Simulation summary

Calculations on SnPbCs2Cl6 in P4/mmm with vdW-DF-cx yield a hole effective mass m_h* harmonically averaged over directions of 0.155 m₀. Calculations on Ti2Hf2C3N in R3m with DFT (LDA) yield a density of states N(E) averaged over approximately E_F ± 0.2 eV of 0.185 states/eV per atom. With DFT (LDA), we obtain for zinc-blende SiGe in F-43m (-1.2% biaxial strain in the (110) plane) a mean atomic volume of 20.2 Å³ per atom. With MACE-MPA-0 (machine-learned potential), we obtain for Ti2BiCsO6 in P4/mmm a mean atomic volume of 12.8 Å³ per atom. In experiments on unstrained GaSe0.5S0.5 (alloy, layered hexagonal, P63/mmc), the highest zone-centre phonon is 340 cm⁻¹ (Raman spectroscopy). With PET-OMat-S+D3(BJ) (machine-learned potential), we obtain for Ga2SeS in P-6m2 (biaxially strained by -1% in the (0001) plane) (remark: without LO-TO splitting) a highest-frequency Γ mode without LO–TO splitting of 345 1/cm. Calculations on Zn3MgO4 in Cm ([010], [100] shear strain component = +5.4%) with DFT-r2SCAN yield a mean nearest-neighbour (NN) spacing of 1.967 Å, a shortest Zn–X distance (X in the first shell) of 1.970 Å and a longest Zn–X distance (X = first-shell neighbor) of 1.995 Å. With HSE06@PBE, we obtain for Al4GeO8 in C2/m a calculated band-gap energy of 5.81 eV. Calculations on ZrMnGe in Pnma with DFT-PBE yield an enthalpy of formation of -0.59 eV/atom. With MACE-MPA-0+D3(BJ) (machine-learned potential), we obtain for Sr6PbSnO2 in P4/mmm (-2% uniaxial strain along [100]) an elastic strain energy of 2.866 meV/atom and a uniaxial stress σ (positive in tension) of -1.752 GPa. With DFT (LDA), we obtain for NbTi2N3 in Pmmn a calculated band-gap energy of 0.00 eV. When ZnO (P63mc) is measured, the volume is 11.80 Å³/atom (diffraction). With Tersoff (force field), we obtain for wurtzite ZnO in P63mc a mean atomic volume of 11.8 Å³ per atom. With DFT-PBEsol, we obtain for Fe2AsBr in P-6m2 a density of states N(E) averaged over approximately E_F ± 0.2 eV of 0.924 states/eV per atom, an average electron speed at the Fermi level of 2.098 10⁵ m/s, a spin polarization near the Fermi level of -49.77 % and a maximum atom-resolved spin moment of 1.871 μB.